compound	symmetry	system	experiment	theory	average volume per atom [Å³/atom]
rhombohedral Cu3SbS4	R3m	pressurized to 1.5 GPa	Cu3SbS4 (I-42m) at ambient pressure: volume 19.55 Å³/atom (diffraction)	DFT (PBE)	20
orthorhombic InB3N4	Pmm2	-	-	rev-vdW-DF2	11